LaZrN2 in R-3m (+1.5% biaxial strain in the (0001) plane) was studied in r2SCAN, where its calculated bandgap equals 0.0 eV.

Within PBEsol, YGe2 in I4_1/amd, #141 (-1% equibiaxial strain in (001)) is found to have a calculated bandgap of 0.0 eV. As measured, unstrained YGe2 (Cc (tetragonal), I41/amd) has a band gap of 0 eV (a metal, no gap).

Within PBEsol, Hg3SnSe2Te2 in P4/mmm is found to have a calculated bandgap of 0.0 eV.

4H-tin(IV) sulfide (-1% strain applied along the [11-20] axis) was studied in r2SCAN, where its calculated bandgap equals 1.7 eV. In experiments on unstrained SnS2 (4-layer polytype, P63mc), the band gap is 2.22 eV (optical absorption).

Al2GaP2As in P3m1, #156 was studied in HSE06, where its calculated bandgap equals 2.0 eV.

Within PBEsol, GaPd6W in P4/mmm, #123 (+1% equibiaxial strain in (100)) is found to have a calculated bandgap of 0.0 eV.

Within HSE06, In5AgLa in P4/mmm, #123 (-1.5% equibiaxial strain in (001)) is found to have a calculated bandgap of 0.0 eV.

MoY2Sr3O9 in P-3m1, #164 (constrained to the Ba3Y2MoO9 lattice) was studied in evGW0@r2SCAN, where its calculated bandgap equals 3.8 eV.

SrSiVSbO8 in P3 was studied in HSE06, where its calculated bandgap equals 4.5 eV.

FeTa6P2 in P-62m, #189 ([1-100]–[11-20] shear strain: +3.38%) was studied in HSE06, where its calculated bandgap equals 0.0 eV.

Within HSE06+D3(BJ), V2Hf2SSe7 in P3m1, #156 is found to have a calculated bandgap of 0.0 eV.

Within optB88-vdW, SnCu6O8 in Fm-3m, #225 (at 6 GPa) is found to have a calculated bandgap of 0.0 eV.